DFT results

DFT (r2SCAN) gives Sc4GeSe3 [#139] a mean atomic volume of 20.5 Å3/atom.

r2SCAN+U predicts that the (130) surface of Ti2O3 [Immm] (on: cation) has a CO adsorption energy at a metal or metalloid cation site of -0.92 eV.

r2SCAN+rVV10 predicts that the K3Al5Te8 (100) surface [#5] has a surface energy of 0.43 J/m2.

DFT (r2SCAN) predicts that LiIr2Sn2Ge2 [#64] has a net magnetic moment μ of 0.00 μB/atom.

r2SCAN+rVV10 gives Ca4LaAsTe4 [#87] a net magnetic moment μ of 0.00 μB/atom.

hybrid DFT (HSE06) predicts that lanthanum polyphosphate [#20] has a theoretical minimum direct band gap of 7.51 eV.

r2SCAN+rVV10 predicts that Rb2ZnSnTe4 [#121] has a density ρ of 5.15 g cm⁻³, a decomposition energy (negative if stable) of -10 meV atom⁻¹ and a cohesive energy per atom of 2.86 eV per atom.

r2SCANh gives Cd27Be6Ga2S35 [P1] a ΔH_f of -0.86 eV per atom.

Experiment gives FeMoO4 (β (MnMoO4 type, monoclinic), C2/m) a density of 4.368 g/cm³ (X-ray density). r2SCAN+U predicts that FeMoO4 [P2/c] has a density ρ of 5.37 g cm⁻³.

DFT (r2SCAN) predicts that the GaAl3N4 (10-1) surface [#8] has a surface energy of 2.28 J/m2.

DFT (r2SCAN) predicts that CaPt3Al2 [#191] has a density ρ of 10.67 g cm⁻³, a decomposition energy (negative if stable) of 9 meV atom⁻¹, a cohesive energy per atom of 5.50 eV per atom and a density of states at the Fermi level of 0.21 per eV per atom.

hybrid DFT (HSE06) gives Ba2BeSiO2N2 [#53] a theoretical minimum direct band gap of 4.38 eV.

hybrid DFT (HSE06) predicts that Cu2BeHfTe4 [#82] (non-spin-polarized) has a mean atomic volume of 27.3 Å3/atom.

DFT (r2SCAN) predicts that Hf3Zr2Pb2B8 [#187] has a mean atomic volume of 13.1 Å3/atom.

a learned potential, on slabs that it relaxed and DFT didn't gives Dy5Si3O12N [#176] an area-weighted surface energy of the Wulff shape (MLIP-relaxed slabs, no DFT relaxation) of 1.29 J/m2, a relative area of the predominant {hkl} family on the equilibrium crystal shape (ECS), from MLIP-optimized slabs without DFT reoptimization of 71 %, an equilibrium morphology flatness from MLFF-optimised slabs without DFT re-optimisation of 1.54, a Wulff shape elongation (MLIP-relaxed slabs, no DFT relaxation) of 1 and a Wulff shape sphericity (MLIP-relaxed slabs, no DFT relaxation) of 0.91.

r2SCAN+rVV10 predicts that Ca2SnS4 [Pbam] has a ΔH_f of -1.63 eV per atom.

r2SCAN+rVV10 gives CsHf6Si6Sb4Te2 [Cmcm] a net magnetic moment μ of 0.00 μB/atom.

r2SCAN+rVV10 gives Cs3MgCl5 [I4/mcm] a density ρ of 3.28 g cm⁻³, a decomposition energy (negative if stable) of 17 meV atom⁻¹ and a cohesive energy per atom of 3.52 eV per atom.

r2SCAN+rVV10 gives cadmium dichloride [#136] a net magnetic moment μ of 0.00 μB/atom.

HSEsol gives La15AuO24 [I4/m] a theoretical VBM–CBM gap of 3.88 eV.

DFT (r2SCAN) gives Cs2Cu2TeS [#59] a mean atomic volume of 35.9 Å3/atom.

When NiO (R-3m) is measured, the band gap is 4.0 eV (powder, O K-edge x-ray emission and absorption). hybrid DFT (HSE06) gives rock-salt nickelous oxide a theoretical minimum direct band gap of 5.02 eV.

DFT (r2SCAN) predicts that CsIr4Ge3 [#123] has a theoretical VBM–CBM gap of 0.00 eV.

r2SCANh gives Cu16MnB15S32 [#81] a mean atomic volume of 14.4 Å3/atom.